Simulation summary

* ordered In0.5Al0.5YN2 in P3m1: DFT (PBEsol) (remark: without LO-TO splitting) highest-frequency Γ mode without LO–TO splitting 743 cm-1
* YMg in Pm-3m, on the lattice of YZn: DFT (PBE) (remark: without LO-TO splitting) highest-frequency Γ mode without LO–TO splitting 276 cm-1
* ordered In0.2Sc0.8N in R-3m: PET-OMat-S (machine-learned potential) (remark: without LO-TO splitting) highest-frequency Γ mode without LO–TO splitting 630 cm-1
* NaLiNb2O6 in R3, at 2 GPa: DFT (PBEsol) (remark: without LO-TO splitting) highest-frequency Γ mode without LO–TO splitting 901 cm-1
* AlB2N2P in Cm, uniaxial strain ε = -0.5% along [001]: PET-MAD-S 1.6+D3(BJ) (machine-learned potential) (remark: without LO-TO splitting) highest-frequency Γ mode without LO–TO splitting 1403 cm-1
* InN (indium nitride), (11-20) plane strained biaxially by +1%: PW91 (remark: without LO-TO splitting) highest-frequency Γ mode without LO–TO splitting 518 cm-1 [measured: InN (F-43m): highest zone-centre phonon 457 cm⁻¹ (film, Raman scattering)]
* CsTlHBr in P4mm: DFT (PBE) (remark: without LO-TO splitting) highest-frequency Γ mode without LO–TO splitting 749 cm-1
* Al4P2NSb in Pmm2: PET-OMAD-S (machine-learned potential) (remark: without LO-TO splitting) highest-frequency Γ mode without LO–TO splitting 615 cm-1
* Sc3C2Br in P-3m1: DFT (PBEsol) (remark: without LO-TO splitting) highest-frequency Γ mode without LO–TO splitting 604 cm-1
* ordered Mg0.25Zn0.75O in P3m1: rigid-ion Morse (force field) (remark: without LO-TO splitting) highest-frequency Γ mode without LO–TO splitting 678 cm-1
* LaCa in P4/mmm: SevenNet-0 (machine-learned potential) (remark: without LO-TO splitting) highest-frequency Γ mode without LO–TO splitting 104 cm-1
* In2GaAlN4 in Pm: DFT (PBEsol) (remark: without LO-TO splitting) highest-frequency Γ mode without LO–TO splitting 694 cm-1
* InGaAlSb3 in P3m1, (0001) plane strained biaxially by +1.5%: DFT (PBE) (remark: without LO-TO splitting) highest-frequency Γ mode without LO–TO splitting 298 cm-1
* MgS in F-43m: PET-OMat-S (machine-learned potential) (remark: without LO-TO splitting) highest-frequency Γ mode without LO–TO splitting 322 cm-1 [measured: MgS (Fm-3m): highest zone-centre phonon 240 cm⁻¹ (infrared spectroscopy)]
* TiW in Cmmm, (001) plane strained biaxially by -1%: DFT (PBEsol) (remark: without LO-TO splitting) highest-frequency Γ mode without LO–TO splitting 243 cm-1
* rock-salt cadmium sulfide in Fm-3m: DFT (PBEsol) (remark: without LO-TO splitting) highest-frequency Γ mode without LO–TO splitting 143 cm-1 [measured: CdS (F-43m): highest zone-centre phonon 246 cm⁻¹ (film, 4.1 nm, 100 K, in situ resonant Raman)]